DFT results

TiZr3N4 in I4/mmm, No. 139
functional: PET-OMAD-S (machine-learned potential)
energy relative to the P4/mmm order: 3.126 meV/atom

MgZrInC in P-6m2
functional: rev-vdW-DF2
remark: doubtful: it includes the strain energy of another functional's geometry
formation energy: -0.27 eV/atom

L12 Cu3Au in Pm-3m, No. 221
functional: PET-MAD-S 1.6 (machine-learned potential)
volume: 13.1 Å³/atom
lab value: volume 13.08 Å³/atom (diffraction)

SnZnAc2 in Fm-3m, No. 225, (001) plane strained biaxially by -0.5%
functional: r²SCAN
volume: 32.3 Å³/atom

4H-zinc sulphide in P6_3mc, No. 186, +1.6% (10-10) biaxial strain, out-of-plane dimension fixed
functional: LDA
hole mass (harmonic mean over directions): 0.413 m_e
energy relative to the unstrained cell: 5.695 meV/atom
mean in-plane stress, positive in tension: 2.923 GPa
lab value: unstrained ZnS (phase not stated): hole mass 0.59 m_e

Zn13Mg in Fm-3c, No. 226
functional: GGA-PBEsol
density: 6.735 g/cm³
mean distance to the nearest neighbour: 2.576 Å
lattice constant a: 11.99 Å
mean distance from the Mg site to its 24 nearest neighbours: 3.480 Å

GaInS2 in P6_3mc, No. 186
functional: PBE+D3(BJ)
volume: 23.8 Å³/atom

SnCs4TeS3 in Cc, No. 9
functional: PW91
remark: doubtful: it includes the strain energy of another functional's geometry
energy relative to the R3m order: -7.112 meV/atom

AlGaIn2O6 in P-6m2, No. 187
functional: PBE+D4
hole mass (harmonic mean over directions): 1.886 m_e

AlSc2InN4 in I-4m2, No. 119
functional: MACE-MPA-0 (machine-learned potential)
lowest optical phonon at the zone centre (negative if imaginary): -160.1 cm⁻¹

Nb2AsP in Imm2, No. 44
functional: GGA-PBE
volume: 16.9 Å³/atom

molybdenum trichloride, 2D form
functional: HSE06@PBE
remark: not the ground state
electron affinity: 4.20 eV